orthorhombic In2MnNaCl5 (No. 36); r²SCAN+U+rVV10; Mn 3d electron count per atom (filled states): 5.2; manganese 3d band centre (filled states only, valence band top at zero): -3.79 eV; In 5s electron count per atom (filled states): 1.9; indium 5s band centre (filled states only, valence band top at zero): -2.14 eV; In 5p electron count per atom (filled states): 0.8; Cl 3p electron count per atom (filled states): 5.6
monoclinic V2MnMgO6 (No. 8); r²SCAN+U; absolute value of the nuclear quadrupole coupling constant of manganese: 48.1 MHz; Mn NQR frequency ν_NQR (highest line): 14.2 MHz
rhombohedral RhGaZn3O6 (No. 160); DFT-r2SCAN; elastic stiffness C11: 278 GPa; elastic stiffness C12: 160 GPa; elastic stiffness C13: 125 GPa; elastic stiffness C33: 281 GPa; elastic stiffness C44: 43.4 GPa; elastic stiffness C14: -2.5 GPa
tetragonal Pt3PdHf2 (No. 99); DFT-r2SCAN; average interband dielectric loss factor ε″ over the 800–2500 nm band: 21
monoclinic Au7Pd5 (No. 12); DFT-r2SCAN; spectral width of the indefinite-permittivity range: 0.00 eV; average interband dielectric loss factor ε″ over the 800–2500 nm band: 32
Fe3Pt4Cu2 (C2/m); DFT-r2SCAN; DOS at the Fermi level (SOC included): 0.41 per eV per atom; cohesion energy calculated with SO coupling: 4.94 eV atom⁻¹
hexagonal SnCuTm (No. 194); DFT-r2SCAN; shear modulus G: 49.8 GPa; Young's modulus E: 125 GPa; Poisson ratio (ν): 0.25; density ρ: 9.31 g/cm³; bulk modulus −V(∂P/∂V): 78.8 GPa; universal anisotropy index A^U: 0.47
monoclinic PaRbCl5 (No. 15); r²SCAN+rVV10; principal EFG component Vzz at the Rb site: -2.41 ×10²¹ V/m²; (Vxx − Vyy)/Vzz at the Rb site: 0.84; absolute value of the nuclear quadrupole coupling constant of rubidium: 7.78 MHz; Rb NQR frequency ν_NQR (highest line): 4.33 MHz
orthorhombic ZnSb2O9P2 (No. 19); DFT-r2SCAN; P 3p electron count per atom (filled states): 1.1; phosphorus 3p band centre (filled states only, valence band top at zero): -5.38 eV; O 2p electron count per atom (filled states): 5.1; oxygen 2p band centre (filled states only, valence band top at zero): -3.17 eV
cubic GaPd12Y4 (No. 229); DFT-r2SCAN; formation energy per atom: -0.9 eV atom⁻¹
orthorhombic RuTa14Ti (No. 65); DFT-r2SCAN; nearest-neighbour Ta–Ru distance: 2.76 Å; nearest-neighbour Ti–Ta distance: 2.80 Å; smallest tantalum–tantalum separation d_min: 2.83 Å
LaNi2As2 (P4/nmm); DFT-r2SCAN (remark: metallic, and in good metals electrons carry most of the heat); carrier thermal conductivity at 300 K according to the Wiedemann–Franz law: 15 W/mK; Pugh's ductility index (B/G): 2.13; speed of sound (longitudinal): 5.04 km/s; transverse wave speed cT: 2.71 km/s; average sound speed v_avg: 3.02 km/s; Debye temperature θD: 350 K; κ_min: 0.88 W/mK; vs experimental value: LaNi2As2 (ThCr2Si2-type tetragonal, I4/mmm): Debye temperature = 256 K (ceramic, calorimetric, specific heat)
orthorhombic SnY6Se4 (No. 63); r²SCAN+rVV10; principal EFG component Vzz at the Sn site: -10.6 ×10²¹ V/m²; (Vxx − Vyy)/Vzz at the Sn site: 0.55
Y6Au5Zn (Cmmm); DFT-r2SCAN; maximum ρλ over the transport axes: 18.2 ×10⁻¹⁶ Ω m²
orthorhombic Ti2Mg3O7 (No. 36); DFT-r2SCAN; electron density-of-states effective mass: 4.4 m0; effective conduction band density of states (300 K): 2.3e+20 cm⁻³; spacing of the two lowest CBs: 0.01 eV; hole effective mass: 2.0 m0; hole density-of-states effective mass: 3.5 m0; effective density of states in the valence band at 300 K: 1.6e+20 cm⁻³
2H-CuScO2 (P63/mmc); DFT-r2SCAN; shear modulus G: 49.2 GPa; Young's modulus E: 133 GPa; Poisson ratio (ν): 0.35; density ρ: 4.59 g/cm³; bulk modulus −V(∂P/∂V): 143 GPa; universal anisotropy index A^U: 3.2